* trigonal TiTa3Al2C2 (space group No. 156): DFT (r2SCAN) (remark: without LO-TO splitting) maximum zone-center phonon frequency (no LO-TO splitting) 671 1/cm
* beta-cobalt aluminide, at 12 GPa: EAM (force field) (remark: without LO-TO splitting) maximum zone-center phonon frequency (no LO-TO splitting) 432 1/cm
* cadmium telluride: DFT-PBE (remark: without LO-TO splitting) maximum zone-center phonon frequency (no LO-TO splitting) 130 1/cm [measured: highest zone-centre phonon = 141 cm⁻¹ (Raman scattering)]
* trigonal HgMg2S3 (space group No. 156): PET-OMAD-S (machine-learned potential) (remark: without LO-TO splitting) maximum zone-center phonon frequency (no LO-TO splitting) 360 1/cm
* rock salt beryllia: DFT-PBEsol (remark: without LO-TO splitting) maximum zone-center phonon frequency (no LO-TO splitting) 143 1/cm [measured: BeO (bromellite, P63mc): highest zone-centre phonon = 1097 cm⁻¹ (Raman)]
* anatase titania, at 2.5 GPa: PET-OMAD-S (machine-learned potential) (remark: without LO-TO splitting) maximum zone-center phonon frequency (no LO-TO splitting) 622 1/cm [measured: TiO2 (anatase, I41/amd) at ambient pressure: highest zone-centre phonon = 639 cm⁻¹ (powder, Raman)]
* monoclinic hafnium dioxide: DFT-PBEsol (remark: without LO-TO splitting) maximum zone-center phonon frequency (no LO-TO splitting) 768 1/cm [measured: highest zone-centre phonon = 773 cm⁻¹ (Raman scattering)]
* rhombohedral aluminium carbide (space group No. 166), -0.8% (0001) biaxial strain: DFT-PBEsol (remark: without LO-TO splitting) maximum zone-center phonon frequency (no LO-TO splitting) 856 1/cm [measured: unstrained Al4C3 (R-3m): highest zone-centre phonon = 864.4 cm⁻¹ (powder, Raman)]
* rock salt sodium hydride, at 3 GPa: DFT-PBEsol (remark: without LO-TO splitting) maximum zone-center phonon frequency (no LO-TO splitting) 631 1/cm [measured: NaH (Fm-3m) at ambient pressure: highest zone-centre phonon = 500.3 cm⁻¹ (powder, zone-centre TO phonon)]
* cubic disodium oxide (space group No. 225): DFT-PBEsol (remark: without LO-TO splitting) maximum zone-center phonon frequency (no LO-TO splitting) 281 1/cm
* NaCl-type scandium antimonide: DFT-PBEsol (remark: without LO-TO splitting) maximum zone-center phonon frequency (no LO-TO splitting) 222 1/cm
* 2H-zinc(II) sulfide, +2.25% (0001) biaxial strain: DFT (LDA) (remark: without LO-TO splitting) maximum zone-center phonon frequency (no LO-TO splitting) 341 1/cm [measured: unstrained ZnS (F-43m): highest zone-centre phonon = 278 cm⁻¹ (at 16 K, by Raman scattering)]
* InAuPdCu (space group P3m1): DFT-PBEsol (remark: without LO-TO splitting) maximum zone-center phonon frequency (no LO-TO splitting) 204 1/cm
* cubic carbon (space group No. 227), [001] axis strained uniaxially by +1.6%: DFT-PBEsol (remark: without LO-TO splitting) maximum zone-center phonon frequency (no LO-TO splitting) 1293 1/cm [measured: unstrained C (diamond, Fd-3m): highest zone-centre phonon = 1332 cm⁻¹ (single crystal, Raman)]
* cubic rubidium selenide: DFT-PBEsol (remark: without LO-TO splitting) maximum zone-center phonon frequency (no LO-TO splitting) 100 1/cm
* tetragonal Zr2Ag (space group No. 139), +1.5% (001) biaxial strain: DFT (r2SCAN) (remark: without LO-TO splitting) maximum zone-center phonon frequency (no LO-TO splitting) 205 1/cm